Calculated properties

TiMo3 in Cmmm, No. 65 was studied in PET-OMat-S (machine-learned potential), where its formation energy equals -0.06 eV/atom. L10 AuCu was studied in MACE-MPA-0 (machine-learned potential), where its volume equals 15.1 Å³/atom. As measured, it has a volume of 14.39 Å³/atom (diffraction). GaBP2 in P3m1 was studied in MACE-MPA-0+D3(BJ) (machine-learned potential), where its elastic constant C44 equals 48.36 GPa, its Poisson's ratio (Hill average) equals 0.305, its Vickers hardness (empirical estimate) equals 7.281 GPa, its longitudinal speed of sound in a polycrystal equals 6.632 km/s, its transverse speed of sound in a polycrystal equals 3.515 km/s and its elastic Debye temperature equals 472.6 K. MgZnO2 in P4/mmm, No. 123 (applied [001]–[100] shear of +4.5%) was studied in PBE+D3(BJ), where its mean electron effective mass equals 0.23 m_e. AlBPSb in P3m1, No. 156 was studied in PBEsol (remark: doubtful), where its static dielectric constant equals 11.7. ZrTiC2 in P4/mmm, No. 123 (superlattice period 1 + 1) was studied in r²SCAN, where its resistivity times mean free path, ρλ (along c) equals 26.08 10⁻¹⁶ Ω m². Within PET-OMat-S (machine-learned potential), beta-LiAl in Fd-3m (+1% biaxial strain in the (001) plane) is found to have an energy relative to the unstrained cell of 0.592 meV/atom and a mean in-plane stress, positive in tension of 0.622 GPa. TiVC2 in R-3m, No. 166 was studied in PET-OMat-S (machine-learned potential), where its formation energy equals -0.69 eV/atom. Within PBEsol, NiAsS in P2_13, No. 198 is found to have a volume of 14.7 Å³/atom. Experimentally, it has a volume of 15.34 Å³/atom (diffraction). Ta3Ru2Al in P4/mmm was studied in PET-OMat-S (machine-learned potential) (remark: without LO-TO splitting), where its highest zone-center phonon frequency equals 285 cm-1. TiAlN2 in P4/mmm, No. 123 was studied in PET-OMAD-S (machine-learned potential), where its shear modulus (Hill average) equals 179.8 GPa, its Young's modulus (Hill average) equals 426.6 GPa, its elastic constant C11 equals 537.7 GPa, its elastic constant C12 equals 51.44 GPa, its elastic constant C13 equals 118.9 GPa and its elastic constant C33 equals 391.0 GPa. Measurements on Ti0.5Al0.5N (alloy) find a Young's modulus of 450 GPa (film, approximate, sputtered coating, residual stress -1.5 GPa). PdCuSn2 in P-3m1, No. 164 was studied in optB86b-vdW, where its density of states within about 0.2 eV of the Fermi level equals 0.342 states/eV per atom and its mean Fermi velocity equals 10.04 10⁵ m/s. Within SCAN, Mo3Ni in Pm-3m, No. 221 is found to have a formation energy of 0.15 eV/atom. GaB3P4 in P-43m, No. 215 was studied in r2SCAN+D3(BJ), where its formation energy equals -0.26 eV/atom. InAl2BN4 in P-42m, No. 111 (+2% strain along [001], no Poisson relaxation) was studied in GLLB-SC, where its hole mass (harmonic mean over directions) equals 0.596 m_e. Within optB88-vdW, YGaN2 in P-4m2 is found to have an elastic Debye temperature of 344.6 K. TaNbMoC2 in R3m was studied in PBE, where its density of states within about 0.2 eV of the Fermi level equals 0.527 states/eV per atom. CsCl-type RuSi (+0.75% [110] uniaxial strain) was studied in PBE (remark: without LO-TO splitting), where its highest zone-center phonon frequency equals 234 cm-1. Within PBEsol, Ti3CdC in Pm-3m, No. 221 is found to have a Drude plasma energy (mean over directions) of 3.245 eV, a resistivity times mean free path, ρλ (mean over directions) of 14.08 10⁻¹⁶ Ω m², a Poisson's ratio (Hill average) of 0.220, a longitudinal speed of sound in a polycrystal of 7.090 km/s, a transverse speed of sound in a polycrystal of 4.248 km/s and an elastic Debye temperature of 571.1 K. Cu3Au-type HfIr3 (+1.2% isotropic strain within the (001) plane) was studied in PBEsol, where its resistivity times mean free path, ρλ (in the basal plane) equals 8.212 10⁻¹⁶ Ω m², its resistivity times mean free path, ρλ (along c) equals 7.369 10⁻¹⁶ Ω m², its energy relative to the unstrained cell equals 5.775 meV/atom and its mean in-plane stress, positive in tension equals 5.019 GPa. Al in Fm-3m (+0.75% biaxial strain in the (001) plane) was studied in PBE, where its density of states within about 0.2 eV of the Fermi level equals 0.386 states/eV per atom, its mean Fermi velocity equals 14.93 10⁵ m/s, its Drude plasma energy (mean over directions) equals 12.49 eV, its Drude plasma energy (in the basal plane) equals 12.55 eV, its Drude plasma energy (along c) equals 12.37 eV and its resistivity times mean free path, ρλ (mean over directions) equals 4.966 10⁻¹⁶ Ω m². Experimentally, unstrained Al (Fm-3m) has a plasma energy of 14.8 eV, a plasma energy of 14.9 eV, a plasma energy of 12.5 eV (Drude fit to optical data) and a product of resistivity and mean free path of 7.6 10⁻¹⁶ Ω m² (single crystal, by Fuchs' model, residual resistivity against thickness). TiWN in P3m1, No. 156 was studied in PBE, where its formation energy equals -0.92 eV/atom. Within PET-OMat-S (machine-learned potential), ZnTe is found to have a formation energy of -0.48 eV/atom. When ZnTe (F-43m) is measured, the formation enthalpy is -117.57 kJ/mol. CaAg3 in Pm-3m was studied in PET-OMAD-S (machine-learned potential), where its transverse speed of sound in a polycrystal equals 1.016 km/s and its elastic Debye temperature equals 127.7 K.